1. CaPr2 (space group I4/mmm): DFT-r2SCAN (remark: 4f moments left out; the magnetic order is undecided) largest site-resolved magnetic moment 0.08 μ_B, magnetic polarization J 0.01 T, absolute DOS spin polarization at EF 6 %, min(E_non-FM) − EFM 1 meV per magnetic atom
2. Zn2BeO3 (space group Cmc2_1): DFT-HSE06 (remark: or more) minimum same-k energy spacing from the lowest conduction band to the next near the conduction band minimum in HSE06 3 eV
3. HgSn3SbP (space group P21/m): r2SCAN+rVV10 net magnetization 0.00 μB/atom
4. ZnWO4 (space group P2/c): Boltzmann equation in r2SCAN+U coherence fraction κC/κL at 300 K (r2SCAN+U, BTE) 8.15 %, ratio of κph along the most conductive direction to that along the least conductive (300 K, Boltzmann equation, r²SCAN+U) 2.43, minimum over directions of the lattice thermal conductivity κl at 300 K from Boltzmann transport using r2SCAN with a Hubbard U correction 2.72 W/mK, mean relative phonon linewidth at 300 K (BTE, r2SCAN+U) 2.44 %, r2SCAN+U BTE lattice thermal conductivity κ_lat at 300 K, averaged over x, y and z 4.54 W/mK [experiment: thermal conductivity = 4.76 W/(m K) (along a, 300 K, steady-state longitudinal heat flow)]
5. hexagonal YGaO3 (space group P6_3cm): AMSET without the carriers' screening of phonons (r2SCAN's bands fitted to HSE06's, with spin-orbit coupling) n-type carrier mobility at 900 K computed with AMSET 11 cm² V⁻¹ s⁻¹, maximum n-type power factor at 900 K (AMSET) 2.5 μW/(cm K²), Seebeck coefficient calculated with AMSET at 900 K and an electron concentration of 10¹⁹ cm⁻³ -295 uV/K, ZT at optimal n-type doping (T = 900 K, assumed κL) 0.18, μe (AMSET, 900 K, second-best axis) 11 cm² V⁻¹ s⁻¹, electron POP scattering rate at 900 K (undoped crystal) 370.3 per ps
6. SnSeS (space group P3m1), (01-13) slab: r2SCAN+rVV10 surface energy per unit area 0.34 J/m^2
7. Y2ZnS (space group Cmcm): DFT-r2SCAN incompressibility 80 GPa
8. rock-salt NbC (space group Fm-3m): DFT-r2SCAN phonon-limited resistivity along the most conductive direction at 300 K 23.32 micro-ohm cm
9. tricalcium aluminate (Ca3Al2O6) (space group R3c), temperature: 300: DFT-r2SCAN c-axis lattice thermal conductivity at 300 K from the Boltzmann transport equation with r2SCAN 1.62 W/mK
10. Ca2FePdO6 (space group P2_1/c): r2SCAN, calibrated ⁵⁷Fe isomer shift 0.19 mm/s
11. UCoSn (space group P-62m), (10-10) surface: DFT-r2SCAN surface energy per unit area 1.19 J/m^2
12. AlNb3O9 (space group Pmc21): DFT-r2SCAN volumetric mass density 4.85 g/cm³, signed distance to the hull of all other phases (positive above) 126 meV per atom, cohesive energy per atom 6.58 eV per atom
13. FeNiAl5 (space group Cmcm), (130) surface, no spin: DFT-r2SCAN electron work function 4.43 eV
14. Sb3SiSe6 (space group R3), (001) slab: DFT-r2SCAN (remark: perhaps lowered by a distortion) surface energy per unit area 0.10 J/m^2
15. Rb2AgRhCl6 (space group P-3m1): r2SCAN+rVV10 volume per atom 26.6 Å³ per atom
16. Cd3ZnSe4 (space group P-43m), gap: HSE06, wavelength: 193, thickness: 500: r2SCAN+rVV10 calculated Kane energy parameter of the lowest vertical band-to-band transition 10.61 eV
17. Sc3FeAl3Ge2 (space group P-62m): r2SCAN, with independent particles k (film, λ = 365 nm) 2.87, film n at 365 nm 2.96
18. MgZn4S5 (space group P3m1): DFT-HSE06 net magnetization 0.00 μB/atom
19. Sr4Nb3O10 (space group Pbca), wavelength: 633, thickness: 10: DFT-r2SCAN plasma energy (minimum over polarisation directions) 1.22 eV, ratio of the two largest principal plasma energies (smaller/larger) 1, photon-energy span of the optically clear window above the lowest-lying plasmon mode 2.73 eV, optical reflectivity at a wavelength of 633 nm 60 %, localized surface plasmon resonance quality factor −ε1/ε2 at 633 nm 1.48, CIELAB lightness 35
20. SmCuIn2 (space group Cmcm): DFT-r2SCAN volume per atom 22.0 Å³ per atom
21. GdZnSi3 (space group Cmmm): r2SCAN+rVV10 volume per atom 18.2 Å³ per atom
22. C2H5N3S2 (space group P2_1/c): r2SCAN+rVV10 volumetric mass density 1.60 g/cm³, signed distance to the hull of all other phases (positive above) 67 meV per atom, cohesive energy per atom 4.14 eV per atom
23. Mg2CoNb2O8 (space group C2/c): DFT-r2SCAN (remark: the magnetic order is undecided) largest site-resolved magnetic moment 2.55 μ_B, magnetic polarization J 0.24 T, min(E_non-FM) − EFM 0.0 meV per magnetic atom
24. HoMn2 (space group P6_3/mmc): DFT-r2SCAN (remark: 4f moments left out) net magnetization 0.00 μB/atom [experiment: saturation moment per atom = 2.13 μB (C14 hexagonal Laves, 4 K, extrapolated to infinite field; lowered by strong Ho anisotropy, bulk magnetization)]